[PBEsol] YVO3 in Pnma, Pb dopant on an Y site (Pb_Y), 1 in every 8 substituted: lattice constant a = 5.553 Å, lattice constant b = 7.556 Å, lattice constant c = 5.249 Å, mean distance from the doped site to its 8 nearest neighbours = 2.594 Å, change in volume per atom = 0.873 %
[HSE06] Ag3AsS4 in Pmn21: lattice constant a = 7.919 Å, lattice constant b = 6.993 Å, lattice constant c = 6.660 Å, density = 4.744 g/cm³, mean distance to the nearest neighbour = 2.321 Å, shortest distance between two atoms = 2.179 Å [lab value: a = 7.801, b = 6.973, c = 6.567 Å (diffraction, on the paper's own axes)]
[r2SCAN] Ba6GaSb2 in P-62m: lattice constant a = 9.129 Å, lattice constant c = 5.267 Å, density = 4.967 g/cm³, mean distance to the nearest neighbour = 3.587 Å, mean distance from Sb to its 9 nearest neighbours = 3.689 Å
[r2SCAN] ordered Ga0.625Al0.375P in Cm, S dopant on a P site (S_P) (site 4 of 8), 1 in every 16 substituted: lattice constant a = 25.26 Å, lattice constant b = 3.860 Å, lattice constant c = 6.718 Å, mean distance from the doped site to its 4 nearest neighbours = 2.444 Å, change in volume per atom = 0.013 %
[r2SCAN] Sn5Ge7 in P2: lattice constant a = 6.055 Å, lattice constant b = 6.066 Å, lattice constant c = 9.555 Å
[r2SCAN] RbSnBi in P63mc: lattice constant a = 4.578 Å, lattice constant c = 13.63 Å
[r2SCAN] LaRh2GaGe in I4mm, In substituting for Ga, 1 in 5: lattice constant a = 4.264 Å, lattice constant c = 10.52 Å, mean distance from the doped site to its 5 nearest neighbours = 2.652 Å, change in volume per atom = 1.775 %
[r2SCAN] SrIr2P2 in P32, Fe dopant on an Ir site (Fe_Ir) (site 1 of 2), 1 in every 18 substituted: lattice constant a = 6.733 Å, lattice constant c = 7.072 Å, mean distance from the doped site to its 4 nearest neighbours = 2.310 Å, change in volume per atom = -0.459 %
[HSE06+D3] InGeTe3 in R-3: lattice constant a = 7.119 Å, lattice constant c = 21.87 Å, density = 5.919 g/cm³, mean distance to the nearest neighbour = 2.624 Å, mean spacing of the layers = 7.290 Å [lab value: a = 7.086, c = 21.206 Å (single crystal, 293 K, single-crystal X-ray diffraction)]
[r2SCAN] AgInSe2 in R-3m, Ti dopant on an In site (Ti_In), 1 in every 7 substituted: lattice constant a = 3.948 Å, lattice constant c = 19.84 Å, mean distance from the doped site to its 6 nearest neighbours = 2.629 Å, change in volume per atom = -1.092 %
[PBEsol] Mg6MnGa2, (10-10) film, roughly 14 angstroms thick, using the ordered phase's crystallographic axes (remark: not the ground state): lattice constant a = 3.056 Å, lattice constant b = 8.033 Å, mean distance to the nearest neighbour = 2.848 Å, height between the outermost atoms = 11.98 Å
[HSE06] double perovskite Ca3TeO6, Cd dopant on a Ca site (Cd_Ca) (6-fold site), 1 in every 12 substituted: lattice constant a = 5.562 Å, lattice constant b = 5.798 Å, lattice constant c = 9.736 Å, mean distance from the doped site to its 6 nearest neighbours = 2.302 Å, change in volume per atom = -0.363 %
[PBEsol] LiYbW2O8 in P2/c, N dopant on an O site (N_O) (site 1 of 4), 1 in every 32 substituted: lattice constant a = 4.968 Å, lattice constant b = 5.867 Å, lattice constant c = 10.87 Å, mean distance from the doped site to its 4 nearest neighbours = 2.153 Å, change in volume per atom = 0.043 %
[r2SCAN] VSnSe4, sheet: lattice constant a = 3.621 Å, lattice constant b = 12.75 Å, height between the outermost atoms = 3.240 Å
[PBEsol] Co3NiCu3 in R3m, Mn dopant on a Co site (Mn_Co) (site 3 of 3), with 8.33% manganese: lattice constant a = 2.464 Å, lattice constant c = 43.20 Å, mean distance from the doped site to its 12 nearest neighbours = 2.498 Å, change in volume per atom = 0.293 %
[r2SCAN] PdNi5 in P-3m1: lattice constant a = 2.545 Å, lattice constant c = 12.22 Å, density = 9.683 g/cm³, mean distance to the nearest neighbour = 2.459 Å, shortest distance between two atoms = 2.438 Å